Simulation summary

crystal; space group; case; method; remark; result; experiment
Mg4CdO5; I-4m2; -; DFT-r2SCAN; -; electron effective mass 0.41 m0; -
CuCo; Pm-3m; at 10 gigapascals; r2SCAN+rVV10; doubtful: it includes the strain energy of another functional's geometry; relative enthalpy ΔH vs. the Cmmm polymorph 144.3 meV per atom; -
Ti3HfSi4; P21/m; P21/m ordered phase, 40% dissimilar pairs; RPBE; doubtful: it includes the strain energy of another functional's geometry; energy per atom referenced to the Pm atomic arrangement 3.573 meV per atom; -
yttrium tantalate; I-4m2; -; DFT-r2SCAN; doubtful; electron effective mass 0.52 m0; -
Mn2Ta Laves phase; -; -; DFT-PBE; -; DOS near E_F (about ±0.4 eV) 1.402 states/eV per atom; -
NiFeB2; I-4m2; (001) in-plane biaxial strain of -3.6%; DFT-PBE; -; "DOS near E_F (about ±0.2 eV) 0.546 states/eV per atom; spin polarisation of the electronic states near the Fermi level -18.55 %; maximum site-projected spin moment 1.223 μB; E_strain 30.41 meV per atom; average in-plane stress (σ_xx + σ_yy)/2 (tensile > 0) -17.29 GPa"; -
NiCo2Ir; P3m1; -; MACE-MPA-0 (machine-learned potential); -; "VRH shear modulus G 107.7 GPa; aggregate Young's modulus Y (VRH) 281.2 GPa; elastic modulus C11 431.4 GPa; elastic modulus C12 196.5 GPa; elastic modulus C13 131.2 GPa; elastic modulus C33 404.1 GPa"; -
Ti3Zr3C2N4; Cm; +3% [010] uniaxial strain, lateral dimensions fixed; DFT-PBEsol; -; "DOS near E_F (about ±0.4 eV) 0.345 states/eV per atom; E_strain 13.98 meV per atom; axial stress under uniaxial loading (tensile positive) 13.56 GPa"; -
β-iron monoboride; Pnma; -; DFT-r2SCAN; -; "DOS near E_F (about ±0.2 eV) 0.463 states/eV per atom; spin polarisation of the electronic states near the Fermi level -48.57 %; maximum site-projected spin moment 2.283 μB"; ordered moment = 1.1 μB (for Fe, 4 K, magnetisation)
Al3CoIr2; C2/m; -1.2% strain applied along the [010] axis; DFT-PBEsol; -; "maximum distance from Al to its first-shell neighbors 3.060 angstrom; average Poisson strain 0.411 %"; -
HfMoN2; P-6m2; +2.4% biaxial strain in the (11-20) plane; DFT-PBE; -; "a-axis lattice constant 3.025 angstrom; cell parameter along the c axis 11.76 angstrom; density 11.00 g/cc; mean nearest-neighbour distance 2.258 angstrom; shortest Hf nearest-neighbour distance 2.289 angstrom; maximum distance from Hf to its first-shell neighbors 2.308 angstrom"; -
TiSiC2; R3m; -; DFT-r2SCAN; -; calculated lowest direct band-gap energy E_dir 1.650 eV; -
Li8S3O; Pm-3m; -; HSE06@PBE; -; calculated VBM–CBM gap 4.1 eV; -
ScAsSe2Te; -; two-dimensional crystal; DFT-PBEsol; -; "mean nearest-neighbour distance 2.716 angstrom; vertical distance between the top and bottom atoms 6.509 angstrom; a-axis lattice constant 3.850 angstrom; average distance from the As site to its 6 nearest neighbors 2.727 angstrom"; -
hexagonal cesium magnesium chloride; P63/mmc; (0001) in-plane biaxial strain of -1.5%; optB88-vdW; -; "E_strain 2.781 meV per atom; average in-plane stress (σ_xx + σ_yy)/2 (tensile > 0) -0.826 GPa"; -
Ti2ScKO6; P4/mmm; -; DFT-PBE; doubtful; electron effective mass 0.60 m0; -
Pb2ZnO3; -; two-dimensional crystal, cell parameters taken from ZnSn2O3; DFT-HSE06; -; electron affinity (EA) 1.8 eV; -
TeSe3; P4/mmm; -; LAK; -; DOS near E_F (about ±0.4 eV) 0.543 states/eV per atom; -
SnHfZn2O6; R3; -; SevenNet-l3i5+D3(BJ) (machine-learned potential); -; bulk modulus B_0 172 GPa; -
ZnSiPBi; R3m; at 1.5 GPa; DFT-PBE; -; mean atomic volume 24 Å³/atom; -
Sc3PbC; Pm-3m; -; RPBE; -; bulk modulus B_0 89 GPa; -
wurtzite aluminum arsenide; -; cell parameters taken from GaAs; DFT-PBEsol; -; "elastic modulus C13 39.52 GPa; elastic modulus C33 151.5 GPa; elastic modulus C44 30.65 GPa; polycrystalline longitudinal elastic wave velocity v_l 5.822 km s⁻¹; polycrystalline shear wave velocity 3.191 km s⁻¹; elastic Debye temperature θ_D 374.3 K"; "unstrained AlAs (F-43m): longitudinal speed of sound = 5.7 km/s (approximate, derived from GaAs/AlAs superlattice line frequencies with elastic model, along growth axis, Raman folded acoustic phonons); unstrained AlAs (sphalerite, F-43m): Debye temperature = 417 K"
Zn3MgS2Se2; P3m1; at 4 gigapascals; DFT-PBEsol; -; ΔV/V_0 -5.250 %; -
Zr2CN; P4/mmm; under biaxial strain of +2.4% in the (001) plane, other dimensions fixed; DFT-PBE; -; calculated VBM–CBM gap 0.0 eV; -
PZT 50/50; P4mm; (001) in-plane biaxial strain of -3%; revPBE; doubtful: it includes the strain energy of another functional's geometry; E_strain 3.924 meV per atom; -
NiPdSi2; P21/m; (001) in-plane biaxial strain of +1.5%; PET-MAD-S 1.6 (machine-learned potential); -; "E_strain -11.37 meV per atom; average in-plane stress (σ_xx + σ_yy)/2 (tensile > 0) 3.669 GPa"; -
Bi2Na2Te3Se; Imm2; -; DFT (LDA); -; electron effective mass 0.09 m0; -
TiSi2O6; C2; -; DFT-r2SCAN; -; calculated lowest direct band-gap energy E_dir 4.830 eV; -
GaBGeO; P3m1; at 10 gigapascals; DFT-r2SCAN; -; DOS near E_F (about ±0.2 eV) 0.152 states/eV per atom; -
white tin (tin); -; (001) in-plane biaxial strain of -3%; GFN1-xTB (tight binding); -; "E_strain 36.51 meV per atom; average in-plane stress (σ_xx + σ_yy)/2 (tensile > 0) -9.458 GPa"; -
In2Na3F5; I4/mmm; -; DFT-PBEsol; -; m_h* (harmonic average over directions) 1.642 m0; -
Ca4SbNbS8; C2/m; -; PET-OMat-S (machine-learned potential); -; formation energy -1.3 eV/atom; -